Calculated properties

Formula; Symmetry; Case; Method; Remark; Result; measured
TaNb₂N₃; P3̄m1; bismuth substituting for niobium (site 1 of 2), site fraction 1/16; SG4; -; density of states within about 0.4 eV of the Fermi level 0.236 states/eV per atom; -
CuGaSn; R-3m; (11-20) surface, 10.7 Å film; r2SCAN+rVV10; -; calculated band gap 0.00 eV; -
CoNi₄; I4/m; -; MS-B86bl; -; "density of states within about 0.2 eV of the Fermi level 0.989 states/eV per atom; spin polarisation near the Fermi level -68.96 %; largest spin moment on one atom 1.806 μB"; -
Ge2MnSe4; R-3m; Al substituting for Mn, 1 in 4; rVV10; -; "density of states within about 0.4 eV of the Fermi level 0.342 states/eV per atom; spin polarisation near the Fermi level 1.27 %; net spin moment of the cell 8.898 μB; largest spin moment on one atom 3.145 μB"; -
MgTi2C; R3m; (11-20) surface, 9.2 Å film; v2-sregTM; -; calculated band gap 0.00 eV; -
TiV₁₃Co₂; Cm; near configuration; GGA-PBEsol; -; density of states within about 0.4 eV of the Fermi level 1.329 states/eV per atom; -
HgZn₅S₅Se; P3m1; tellurium substituting for sulfur (site 5 of 5), site fraction 1/20; HSE; doubtful: it includes the strain energy of another functional's geometry; substitution energy 1.03 eV; -
Zr₂Ag₃(100) surface; P4/nmm; slab thickness = 5.2 Å; HSE; -; work function 3.67 eV; -
TiSe₂; Fd3̄m; -; r²SCAN; -; volume 22.6 Å³ per atom; TiSe2 (P-3m1): volume = 21.80 Å³/atom (diffraction)
Zr₆PdSe₂(101̄0) surface; P6̄2m; slab thickness = 19.3 Å; r²SCAN; -; surface energy 1.27 J/m²; -
TaNi₂Al₅; I4/mmm; -; PET-OMat-S (machine-learned potential); -; "shear modulus (Hill average) 75.71 GPa; Young's modulus (Hill average) 191.7 GPa; elastic constant C11 224.3 GPa; elastic constant C12 81.45 GPa; elastic constant C13 105.3 GPa; elastic constant C33 197.6 GPa"; -
RbLiSnCl₆(112̄0) surface; P312; slab thickness = 9.7 Å; HSE; -; electron affinity 4.75 eV; -
Ba₃Sr₂Ca(100) surface; Cmmm; slab thickness = 9.9 Å; r2SCAN+SOC; -; work function 2.43 eV; -
Au₂Al; Fm3̄m; -; optPBE-vdW; -; "density of states within about 0.2 eV of the Fermi level 0.335 states/eV per atom; mean Fermi velocity 12.99 10⁵ m/s"; -
Co₃Ga₂Sn₂; C2/m; -; r²SCAN; -; net moment 0.23 μB per atom; -
TaMo(010) surface; C2/m; slab thickness = 9.0 Å; r²SCAN; -; density of states within about 0.2 eV of the Fermi level 0.814 states/eV per atom; -
MgZrNi₂(010) surface; Amm2; slab thickness = 8.4 Å; r²SCAN; -; "mean distance to the nearest neighbour 2.499 Å; distance between the film's outermost nuclei 6.772 Å; shortest distance between two atoms 2.388 Å"; -
Y3PtAl3Ge2; P-62m; (10-10) surface, 18.0 Å film; r²SCAN; -; calculated band gap 0.00 eV; -
Cs₄CrSe₂S₂; C2; -; r²SCAN; -; volume 39.0 Å³ per atom; -
SrGe; -; thin film exposing the (001) face, about 10 Å thick, with barium in place of the outermost strontium; SCAN+rVV10; -; density of states within about 0.2 eV of the Fermi level 0.535 states/eV per atom; -
K2NiF4-type Ca₂SiO₄; I4/mmm; yttrium substituting for calcium, site fraction 1/10; r²SCAN; -; "calculated widest gap near the Fermi level 4.569 eV; calculated gap between filled and empty levels 0.000 eV"; -
La₄Ti₃O₁₂; R3̄; tellurium substituting for titanium (site 1 of 2), site fraction 1/6; r2SCAN+D3(BJ)-ATM; -; substitution energy 8.96 eV; -
CaSn₂Se₃; C2/m; -; r2SCAN+rVV10; -; volume 26.8 Å³ per atom; -
Co₆Mg₃Al₂Si; Immm; -; GGA-PBEsol; -; volume 11.8 Å³ per atom; -